DFT results

DFT (PBEsol) run on trigonal IrPtCu intermetallic (P3m1) finished: V/N = 13.6 Å³/atom
MACE-MPA-0 (machine-learned potential) run on monoclinic MgHfSi2O7 (C2), -1.5% uniaxial strain along [010] finished: V/N = 11.7 Å³/atom
DFT (r2SCAN) run on tetragonal Al3NAs2 (I-4m2) finished: V/N = 17.7 Å³/atom
DFT (r2SCAN) run on Sr2Cu3InO7 (Pmmm), at 8 GPa finished: V/N = 11.6 Å³/atom
RPBE run on CsCl-type ZrRu finished: V/N = 17.8 Å³/atom [measured: volume = 17.21 Å³/atom (diffraction)]
PBE+D3 run on InAlN2 (R3m), +1.6% uniaxial strain along [0001] finished: V/N = 13.3 Å³/atom
DFT (r2SCAN) run on orthorhombic ordered Hf0.25Zr0.5Ti0.25O2 (C222) finished: V/N = 13.5 Å³/atom
PET-OMAD-S (machine-learned potential) run on monoclinic tantalum nickel silicide Ta3NiSi4 (Pm) finished: V/N = 14.3 Å³/atom
DFT (PBEsol) run on Ag2CuSn (P21/m), +1% uniaxial strain along [001] finished: V/N = 16.8 Å³/atom
DFT (PBEsol) run on monoclinic Ti3SiO8 (P2/m), -3.6% biaxial strain in the (001) plane finished: V/N = 9.4 Å³/atom
PBE+D3(BJ) run on Ga4TeSe3 (P-3m1), P-3m1 order with 17% unlike pairs finished: V/N = 25.9 Å³/atom
SevenNet-l3i5 (machine-learned potential) run on tetragonal sodium silver oxide NaAgO (I4/mmm), started as I-4m2 finished: V/N = 18.0 Å³/atom [measured: volume = 17.43 Å³/atom (diffraction)]
optB88-vdW+U run on Ba2PbSnO6 (P4/mmm) finished: V/N = 15.5 Å³/atom
GFN1-xTB (tight binding) run on trigonal ordered WS0.75Se1.25 (P3m1) finished: V/N = 18.1 Å³/atom
DFT (r2SCAN) run on HgZnSSe (P3m1), +1.6% biaxial strain in the (0001) plane finished: V/N = 24.8 Å³/atom
DFT (r2SCAN) run on tetragonal strontium zirconium niobium oxide Sr2ZrNbO6 (P4/mmm), at 8 GPa finished: V/N = 13.2 Å³/atom
MACE-MPA-0 (machine-learned potential) run on NiAs-type CrSb (P63/mmc), at 15 GPa finished: V/N = 17.9 Å³/atom [measured: CrSb (P63/mmc) at ambient pressure: volume = 19.88 Å³/atom (diffraction)]
DFT (PBEsol) run on tetragonal Pb3STe2 (I4/mmm), -2.4% uniaxial strain along [001] finished: V/N = 30.3 Å³/atom
PET-OMAD-S (machine-learned potential) run on CaMgZn4As4 (P2/m), -3.6% biaxial strain in the (001) plane finished: V/N = 18.7 Å³/atom
PBE+D3(BJ) run on orthorhombic ordered Ga0.25Al0.25In0.5N (Pmm2) finished: V/N = 12.9 Å³/atom
rev-vdW-DF2 run on orthorhombic H2SO4 (P2_12_12_1) finished: V/N = 10.3 Å³/atom [measured: H2SO4 (C2/c): volume = 11.15 Å³/atom (diffraction)]
PET-MAD-S 1.6 (machine-learned potential) run on orthorhombic lithium aluminum tantalum oxide Li4AlTaO6 (Amm2), +3% biaxial strain in the (100) plane finished: V/N = 11.0 Å³/atom
DFT-LDA run on cubic In2Cu intermetallic (Fm-3m), +1.6% uniaxial strain along [001] finished: V/N = 19.6 Å³/atom
DFT (PBEsol) run on Cu3Mg2CdSb4 (P-42m), at 6 GPa finished: V/N = 22.1 Å³/atom
DFT (r2SCAN) run on rhombohedral ordered Ge0.125Si0.875C (R3m) finished: V/N = 10.5 Å³/atom
DFT (r2SCAN) run on Hf2WMoN4 (C2/m), -1.2% uniaxial strain along [010] finished: V/N = 10.8 Å³/atom
DFT (PBE) run on Y2CoZn4Pb4 (Pmm2) finished: V/N = 22.4 Å³/atom
MACE-MPA-0 (machine-learned potential) run on tetragonal strontium titanium zinc oxide Sr2TiZnO6 (P4/mmm) finished: V/N = 12.5 Å³/atom
EAM (force field) run on dhcp Au, started as P63/mmc finished: V/N = 17.0 Å³/atom [measured: Au (Fm-3m): volume = 16.88 Å³/atom (293 K, diffraction)]
DFT (PBE) run on monoclinic B6N5Sb (Cm) finished: V/N = 8.2 Å³/atom
DFT (PBEsol) run on trigonal AgInB2C2 (P-3m1), at 3 GPa finished: V/N = 10.7 Å³/atom
DFT (PBE) run on alpha-Pt2Si finished: V/N = 15.8 Å³/atom [measured: volume = 15.49 Å³/atom (diffraction)]